First-principles data

[PET-MAD-S 1.6 (machine-learned potential)] ordered Hf0.5Zr0.5NF (P-4m2), ε_[110] = +2%, uniaxial: E_strain = 5.731 meV per atom, uniaxial stress σ (positive in tension) = 8.029 GPa
[DFT (PBE)] ordered NiGe0.25Si0.75 (Pm), under biaxial strain of +2% in the (001) plane: cell volume per atom = 12.9 Å3/atom
[DFT (PBE)] cubic lead hafnate: cell volume per atom = 14.4 Å3/atom; vs experiment: PbHfO3 (Pbam): volume = 14.12 Å³/atom (diffraction)
[DFT (PBEsol)] Ni2Co5SiGe3 (P-6m2), under an applied pressure of 6 GPa: lattice constant a = 3.852 angstrom, unit-cell edge length c = 9.649 angstrom, ρ = 8.812 g/cm^3, ⟨d_NN⟩ = 2.282 angstrom, shortest Si–X distance (X in the first shell) = 2.224 angstrom, longest center-to-vertex distance in the Si coordination polyhedron = 2.519 angstrom
[MACE-MPA-0 (machine-learned potential)] HfNbO4 (P-4m2): cell volume per atom = 11.1 Å3/atom
[DFT-LDA] Zn3Cs2N2S (P6/mmm): cell volume per atom = 27.2 Å3/atom
[DFT (PBE)] ordered Si0.5Ge0.5 (Cm): theoretical direct band gap = 0.878 eV
[PBE+D3(BJ)] VMo2WSe8 (P-6m2), under biaxial strain of +1.5% in the (0001) plane: total magnetic moment per atom = 0.07 Bohr magnetons per atom